Calculated properties

CaFeO2 (R-3m) by DFT-r2SCAN => average volume per atom 11.6 Å^3/atom; vs lab value: CaFeO2 (P4/mmm): volume = 12.69 Å³/atom (diffraction)
Ba3OZn (Cmcm) by DFT-r2SCAN => average volume per atom 32.6 Å^3/atom